HISS predicts that Ir3Sn4 (R-3m) has a calculated electronic band gap of 0.00 eV. HSE06 predicts that InSe₃Y (112̄0) (R3c) (thickness t = 10.6 Å) has a calculated electronic band gap of 1.98 eV. HSE06 predicts that BiCHf₂ (112̄0) (P6₃/mmc) (thickness t = 6.8 Å) has a calculated electronic band gap of 0.00 eV. PBEsol gives AsF₆K (112̄0) (R3̄m) (thickness t = 11.2 Å) a calculated electronic band gap of 5.33 eV. HSE06 predicts that Ni₃Sr₂ (P3̄m1) has a calculated electronic band gap of 0.00 eV. HSE06 gives the (100) surface of SrPdAuAs2 (P4/nmm) (6.7 Å film) a calculated electronic band gap of 0.00 eV. HSE06 predicts that Au₂CuNiSn₂ (Immm) has a calculated electronic band gap of 0.00 eV. HSE06 predicts that CrIr₅ (0 1 0) (Cmmm) (thickness t = 17.0 Å) has a calculated electronic band gap of 0.00 eV. r2SCAN gives SrPd3Ag2 (P6/mmm) a calculated electronic band gap of 0.00 eV. OFR2 gives BaHg₂ (Imma) a calculated electronic band gap of 0.00 eV. HSE06 predicts that BrCd₂Cl₃O₄Pb₄ (P1) has a calculated electronic band gap of 3.28 eV. HSE06+D3 gives a two-dimensional structure of At₄MgSn (C2/m) (2 monolayers) a calculated electronic band gap of 2.21 eV. HSE06 predicts that Au₃Sc₄Sn (101̄0) (R3̄m) (thickness t = 6.9 Å) has a calculated electronic band gap of 0.00 eV. HISS predicts that Ag₂S₃ (1 0 0) (Fdd2) (thickness t = 6.0 Å) has a calculated electronic band gap of 2.18 eV. HISS predicts that CuGdOSe (1 0 0) (P4/nmm) (thickness t = 3.9 Å) has a calculated electronic band gap of 2.16 eV. HSE12 predicts that CuGaO₃SSr₂ (1 0 0) (P4/nmm) (thickness t = 9.6 Å) has a calculated electronic band gap of 1.48 eV. Experimentally, bulk CuGaO3SSr2 (P4/nmm) has a band gap of 2.43 eV (powder, diffuse reflectance). HSE06 predicts that Au₂BiSn (0 0 1) (Pmmn) (thickness t = 7.8 Å) has a calculated electronic band gap of 0.00 eV. HSE12s predicts that KNaSe₂Zn (C2/c) has a calculated electronic band gap of 2.86 eV. HSEsol predicts that GaSn₂Y₂ (C2/m) has a calculated electronic band gap of 0.00 eV. LDA gives scheelite-type O₄ScV (0 0 1) (I4₁/a) (thickness t = 10.5 Å) a calculated electronic band gap of 2.48 eV. Measurements on bulk O4ScV (I41/amd) find an optical gap of 3.49 eV (77 K, lowest band of the luminescence excitation spectrum). HSE06 predicts that Ru₅Sc₄Zr (1 1 0) (P4/mmm) (thickness t = 6.8 Å) has a calculated electronic band gap of 0.00 eV. PBEsol predicts that BNiTa (Cmcm) has a calculated electronic band gap of 0.00 eV. r2SCAN gives Cd₃SeTe₄Zn₂ (112̄0) (R3m) (thickness t = 6.6 Å) a calculated electronic band gap of 1.94 eV. HSE06 predicts that AlCs₂H₆Li (Fm3̄m) has a calculated electronic band gap of 3.11 eV.